{"formula": "Ca2NiPd", "sg": "No. 225", "xc": "HSEsol", "calculated energy band gap [eV]": 0.00}
{"formula": "SrYZn2Ga2", "sg": "No. 164", "xc": "PBEsol", "lowest optical phonon frequency at Γ (imaginary shown as negative) [cm⁻¹]": 83.94}
{"formula": "Ti2CN", "sg": "No. 51", "xc": "rMS-RPBEl", "electronic DOS in a window of about ±0.2 eV centered on the Fermi energy [states/eV per atom]": 0.413}
{"formula": "HgCaC4N4S4", "sg": "I-4", "xc": "vdW-DF3-opt1", "calculated energy band gap [eV]": 2.08}
{"formula": "Y3PdLi2", "sg": "P4/mmm", "xc": "SCAN", "electronic DOS in a window of about ±0.4 eV centered on the Fermi energy [states/eV per atom]": 0.889}
{"formula": "BaCaZn2Ge2", "sg": "No. 164", "xc": "MACE-MPA-0 (machine-learned potential)", "G_Hill [GPa]": 22.68, "VRH-averaged elastic modulus E [GPa]": 57.15, "C11 [GPa]": 103.7, "C12 [GPa]": 27.42, "C13 [GPa]": 36.12, "C33 [GPa]": 31.44}
{"formula": "Ce2TeH4", "sg": "No. 166", "xc": "AM05", "net magnetization [Bohr magnetons per atom]": 0.29}
{"formula": "SrSnO3", "sg": "Cmcm", "observed": "SrSnO3 (Pnma): volume = 13.07 Å³/atom (diffraction)", "xc": "r2SCAN", "average volume per atom [Å^3/atom]": 13.2}
{"formula": "SrPbN2", "sg": "No. 122", "xc": "HSE06", "calculated energy band gap [eV]": 1.22}
{"formula": "MgCdZn", "sg": "No. 74", "xc": "WC", "average volume per atom [Å^3/atom]": 18.3}
{"formula": "SrAu2ZnGa", "sg": "I-4m2", "xc": "HSE06", "remark": "doubtful: it includes the strain energy of another functional's geometry", "heat of formation [eV/atom]": -0.53}
{"formula": "CaZn3S2Se2", "sg": "No. 38", "xc": "r2SCAN", "lowest optical phonon frequency at Γ (imaginary shown as negative) [cm⁻¹]": -54.17, "average high-frequency dielectric constant": 5.732, "direction-averaged n(0)": 2.394}